| Compound | Space group | System | Theory | Remark | Result | measured |
|---|---|---|---|---|---|---|
| MoCl₄ + NH₃ → MoH(NH₂)Cl₄ (gas phase, oxidative addition) | - | - | ωB97X-D3(BJ) | a species has a lower, rearranged form | N–H distance in the product (broken bond) 3.12 angstrom; Mayer bond index for the cleaved N-H bond in the product 0.00; length of the newly formed Mo–N bond in the product 1.86 angstrom; Mayer's bond order for the new molybdenum-nitrogen bond in the reaction product 1.47; length of the newly formed Mo–H bond in the product 1.64 angstrom; Mayer's bond order for the new molybdenum-hydrogen bond in the reaction product 0.76 | - |
| wurtzite AlN | P6₃mc | P_N, defect charge +1, spin moment 1 μB, scattering by free carriers excluded, direction-averaged | PBEsol (partly with r²SCAN force constants) + T-matrix and Boltzmann transport | the same calculation in r2SCAN missed its lab check on dopants that give free carriers; the defect's scattering is probably a little low; leaves out scattering by the defect's spin or reorientation; sensitive to a small gap between the defect's levels | lattice thermal conductivity at room temperature for a defect concentration of 1 × 10¹⁷ cm⁻³ 311 W/mK; κph (T = 300 K, n_def = 1 × 10¹⁸ cm⁻³) 296 W/mK; lattice thermal conductivity (LTC) with 1 × 10^19 defects/cm^3 at room temperature 220 W/mK; kph (300 K, defect conc. 1e20 cm⁻³) 92.8 W/mK; lattice thermal conductivity κL (300 K, 1e21 defects/cm³) 25.1 W/mK | - |
| a-Al₂O₃ with a surface OH coverage of 7.2 per nm² | - | reaction O-[C3H9Si]* + MoCp2H2 → O-MoH(C5H5)2* + [C3H9Si]H (MoCp2H2 = bis(cyclopentadienyl)dihydridomolybdenum) at a full inhibitor layer of (dimethylamino)trimethylsilane (bound by SiMe3(NMe2) + H* → SiC3H9* + C2H7N; 2.7 per nm²), less one molecule per cell,, 1.11 nm² supercell | rev-vdW-DF2//r²SCAN+rVV10 | not checked against measurements; from a constrained structure, not a true saddle; one patch of a glass that a learned potential made; the slab has a lower form | ΔETS (vs. separated reactants) 2.49 eV; transition-state energy relative to the adsorbed state 3.26 eV | - |
| amorphous In-Ga-Zn oxide (In:Ga:Zn = 5:1:3) | - | O atom (bonded to 2 Ga and 1 Zn; 3.88 Å from the defect) at interstitial H (charge +1; as a hydroxyl; nearest metals Zn at 2.4 Å, In at 2.6 Å, Ga at 2.6 Å, In at 2.8 Å and In at 3.1 Å) | r²SCAN | not checked against measurements; a learned potential made the glass; without the cell's charged background, about 0.2 eV higher per unit of positive charge; with the core hole its sign may differ | initial-state contribution to the O 1s binding energy shift from the average over O atoms in the defect-free film -0.04 eV; initial-state O 1s core-level shift (CLS) from the same atom's binding energy in the pristine structure 0.07 eV | - |
| free-standing (10-11) film of 4 cation layers cut from hexagonal (P-3m1) La2O3 | - | indices in the a, b, c = 3.9, 3.9, 6.1 Å setting, adsorbate-free | LDA on r²SCAN+rVV10 geometries | not checked against measurements | surface energy (mean of both faces) 1.33 J m-2; energy relative to the bulk hexagonal (P-3m1) phase 566.1 meV per cation; absolute value of the vacuum-level discontinuity across the film 0.01 eV | - |
| regular Ga-O bond near the a-HfO₂/a-InGaZn₄O₇ interface | - | 2.1 Å into the amorphous InGaZn4O7 from interface 1, total charge 0, reaction: Ga-O + H2 → Ga-H + H-O | r²SCAN+rVV10 | one path at one site in one model; the products have a lower arrangement; not checked against measurements | reverse reaction barrier 0.31 eV; EFS − EIS -0.06 eV | - |
| gaseous Rh(C2H4) | - | name: (ethylene)rhodium | ωB97M-V//ωB97X-D3(BJ) | not checked against measurements | vertical ionisation energy (VIE) 7.21 eV; IP_ad 7.02 eV | - |
| single Mo adatom on the W_0.75Ga_0.25 top layer of W(110) | - | - | RPBE | not checked against measurements; the added element's arrangement is assumed | activation energy for adatom hopping along the easiest direction 1.450 eV | - |
| gas-phase dissociation Al(NEt2)2 → Al(NEt2) + NEt2 | - | - | ωB97M-V//ωB97X-D3(BJ) | not checked against measurements | energy required to break the bond at T = 0 K 1.77 eV | - |
| gas-phase dissociative electron attachment e⁻ + Al(NEtMe)2 → Al(NEtMe) + NEtMe⁻ | - | - | r²SCAN-D4//ωB97X-D3(BJ) | not checked against measurements | 0 K thermochemical limit for the reaction 1.53 eV | - |
| PdAl(210) slab | P2₁3 | outer planes as cut: Al/Pd/AlPd/AlPd at depths of 0.0/0.1/0.3/1.8 Å | optB88-vdW//rev-vdW-DF2 | not checked against measurements | E_vac − EF 4.46 eV | - |
| α-cristobalite SiO2(101) with 4.9 single silanols per nm² | - | etch step (*O)3Si(OH) + H2O(g) + H2O(g) → (*O)2Si(OH)2 + *OH + H2O(g) (H2O breaking the Si-O back bond, with a second H2O as the proton's relay), 1.63 nm² cell | r²SCAN+rVV10 | - | silicon-oxygen distance in the transition-state geometry, for the bond that forms 1.74 angstrom; O-H distance at the transition state (a bond that the reaction forms, shorter of two) 1.02 Å; O-H distance at the transition state (a bond that the reaction forms, longer of two) 1.28 Å; O-H distance at the transition state, a bond that the reaction breaks, shorter of two 1.16 angstrom; O-H distance at the transition state, a bond that the reaction breaks, longer of two 1.57 angstrom; Si-O separation at the saddle point (bond broken in the reaction) 1.83 angstrom | - |
| Al silicate Al-O scission by HF₂⁻ (Al(OH)₂(H₂O)-OSi(OH)₃ cluster, aqueous phase) | - | with 3 extra explicit water molecules and 1 M etchant, route where the new group first attaches to the metal | ωB97M-V/SMD//B3LYP-D4 | this method missed its lab check; includes the metal's uptake of water; the metal may hold too few waters; forms with a further bridge, which can be much lower, were left out | electronic energy of the third intermediate relative to the separated reactants (with the bond whole and a new group other than water on the metal) -134.6 kJ/mol; TS4 electronic energy relative to infinitely separated reactants (Al-O bond scission) -126.5 kJ mol⁻¹; electronic energy ΔE of the product complex referenced to the free reactants -146.4 kJ mol⁻¹ | - |
| a-HfO₂ with a surface OH coverage of 6.7 per nm² | - | reaction [CH3O3S]* + HfCp(NMe2)3 → NMe2* + [CH3O3S]Hf(C5H5)(NMe2)2* (HfCp(NMe2)3 = (cyclopentadienyl)tris(dimethylamido)hafnium) at a full inhibitor layer of methanesulfonic acid (bound by MeSO3H + OH* → CH3SO3* + H2O; 4.2 per nm²), 1.19 nm² supercell | rev-vdW-DF2//r²SCAN+rVV10 | not checked against measurements; from a constrained structure, not a true saddle; one patch of a glass that a learned potential made | ΔETS (vs. separated reactants) 1.34 eV; transition-state energy relative to the adsorbed state 2.02 eV | - |
| bare Si(001)-(2×1) surface, biaxial strain +3.0% | - | reaction N (adatom) + Si (top layer) → N (top layer) + Si (adatom) (an adatom's exchange into the top layer), 2.51 nm² surface cell | transition-state theory on r²SCAN+rVV10 | not checked against measurements; a bare dimer is flat rather than buckled in some state; its electronic state is in doubt; on this stretched face a flat dimer may be lower | log10(k/s⁻¹) at 400 °C 3.7; log10(k/s⁻¹) at 600 °C 5.9; log10(k/s⁻¹) at 800 °C 7.2; log10(k/s⁻¹) at 1000 °C 8.1 | - |
| gaseous CH3CH2CH2CH2CH2CH2CH2CHSH | - | - | ωB97M-V//ωB97X-D3(BJ) | not checked against measurements | IP_ad 6.58 eV | - |
| 0.25 ML O(hcp)/Ru(0001)-(2×2) | - | Mo atom (in C6H6Mo; bonded to 6 C, and to O and 3 Ru of the surface) of reacted Mo(C6H6)2 (split into C6H6Mo (on O and Ru) and C6H6 (with no bond to the surface)), surface concentration Γ = 0.99 nm⁻² | r²SCAN ΔSCF on r²SCAN+rVV10 geometries | its lab check passed, but had no case like this; its calibration, in a metal, may not carry over; other products may be lower; less sure for a transition metal in a compound | Mo 3d5/2 binding energy (referenced to the Fermi level, calibrated to one measured line) 228.01 eV | - |
| Se-substitutional F in freestanding ML 1T-ZrSe₂ | - | - | r²SCAN+rVV10 | - | equilibrium charge state at midgap 1 e | - |
| interstitial molecular O₂ in amorphous InGaZnO₄ quenched at 3 K/ps | - | charge -2, as a peroxide ion, with O bonded to In at 2.19 Å, In at 2.22 Å, and O bonded to Zn at 2.10 Å, Zn at 2.19 Å, In at 2.27 Å | r²SCAN | a learned potential made the glass | d(O–O) 1.482 angstrom; largest harmonic vibrational wavenumber with only the defect atoms free to move 857 cm⁻¹; Bader charge averaged over those O atoms -0.70 e | - |
| TiN | Fm3̄m | freestanding 0.61 nm thick membrane with (111) surface orientation, made, atomic layers: 5, termination: Ti on both faces | PBEsol on rescaled r²SCAN geometries | - | max. site magnetic moment 0.72 μB; lowest site magnetic moment (largest moment taken as positive) -0.05 μB; summed site magnetic moments Σm_i per 5-atom cell 1.39 μB | - |
| amorphous InGaZnO_x (In/Ga/Zn molar ratio 1/2/1) | - | Ga atom (with a share of the trapped electrons; neighbours O at 1.89, 1.94 and 1.95 Å; nearest metal In at 2.81 Å; 1.81 Å from the defect) at an O vacancy holding one H (charge -1; as H on metal; the missing O was bonded to 1 In, 2 Ga and 1 Zn; nearest metals Ga at 1.8 Å, In at 2.0 Å, In at 2.2 Å, Zn at 2.5 Å and In at 3.2 Å) | r²SCAN | not checked against measurements; a learned potential made the glass; the structure isn't a minimum in HSE06; metals trap two of the electrons, and in HSE06 such forms are almost never as stable as charge +1; without the cell's charged background, about 0.2 eV higher per unit of positive charge; with the core hole its sign may differ | initial-state contribution to the Ga 1s binding energy shift from the average over Ga atoms in the defect-free film -0.16 eV; initial-state Ga 1s core-level shift (CLS) from the same atom's binding energy in the pristine structure -0.47 eV | - |
| dimerized Si(100)-(2×1) surface saturated with one Cl atom per dimer atom | - | reaction Cl* + SiMe3(NMe2) → NMe2* + SiMe3Cl (SiMe3(NMe2) = (dimethylamino)trimethylsilane), A = 1.18 nm², P = 10 Pa | transition-state theory on optB88-vdW//r²SCAN+rVV10 | r2SCAN+rVV10 missed its lab check on sticking probabilities; a higher saddle may lie on the way | log10 of the site-normalized net reaction rate in s⁻¹ at 150 °C, with competing channels neglected -20.3; log10 of the site-normalized net reaction rate in s⁻¹ at 250 °C, with competing channels neglected -17.2; log10 of the site-normalized net reaction rate in s⁻¹ at 350 °C, with competing channels neglected -15.1; log10 of the site-normalized net reaction rate in s⁻¹ at 450 °C, with competing channels neglected -13.5 | - |
| alpha-ThSi2-type LaSi₂ | - | - | GGA-PBEsol | - | a-axis lattice constant 4.2625 angstrom; c-axis lattice parameter 13.8692 angstrom | a = 4.305, c = 13.84 Å |
| a-Si₂N₂O with NH₂, OH and NH surface densities of 1.7, 3.4 and 3.4 nm⁻² | - | reaction O-H* + BCl3 → O-BCl2* + HCl, 1.18 nm² supercell | rev-vdW-DF2//r²SCAN+rVV10 | not checked against measurements; its edge-sharing tetrahedra may be unusually reactive; one patch of a glass that a learned potential made; the slab has a lower form | ΔEr for non-interacting reactants going to non-interacting products -0.74 eV | - |